First-principles data

In2Ga2S3Se (space group R3m, #160), under biaxial strain of -1% in the (0001) plane | r2SCAN0 | theoretical minimum direct band gap: 2.770 eV
cesium lead indium chloride CsPbInCl6 (space group P312, #149), under uniaxial strain of -2.4% in the [11-20] direction | r2SCAN+rVV10 | theoretical minimum direct band gap: 4.063 eV
strontium indium oxide SrIn2O4 (space group C2, #5) | DFT-HSE06 | theoretical minimum direct band gap: 2.837 eV; vs experiment: SrIn2O4 (Pnma): optical gap 3.8 eV (from a Tauc plot, at an unstated temperature, by diffuse reflectance, on a powder)
RaMg2TeS2 (space group Immm, #71) | HISS | theoretical minimum direct band gap: 2.489 eV
yttrium indium tungsten oxide YInW2O8 (space group P-3m1, #164) | HSE12s | theoretical minimum direct band gap: 5.206 eV
SnSe2O6 (space group P2_1/c, #14), under biaxial strain of -1.2% in the (100) plane | DFT-HSE06 | theoretical minimum direct band gap: 5.291 eV | E_strained − E_unstrained: 0.773 meV/atom | mean in-plane stress (negative in compression): -0.648 GPa
K2SiGeH6 (space group Pm, #6) | r2SCANh+SOC | theoretical minimum direct band gap: 3.235 eV
Sc2S2Se (space group Immm) | DFT-HSE06 | theoretical minimum direct band gap: 2.596 eV
ordered ZnS0.5Se0.5 (space group P3m1, #156), under uniaxial strain of +2.25% in the [0001] direction | PBE0 | theoretical minimum direct band gap: 3.171 eV
double perovskite LiLa2NbO6, under biaxial strain of +0.5% in the (001) plane | DFT-HSE06 | theoretical minimum direct band gap: 5.159 eV
YSeH (space group P6_3/mmc, #194) | TASK | theoretical minimum direct band gap: 2.867 eV
magnesium tin zinc oxide Mg2SnZnO4 (space group Pmm2, #25) | TASK | theoretical minimum direct band gap: 2.537 eV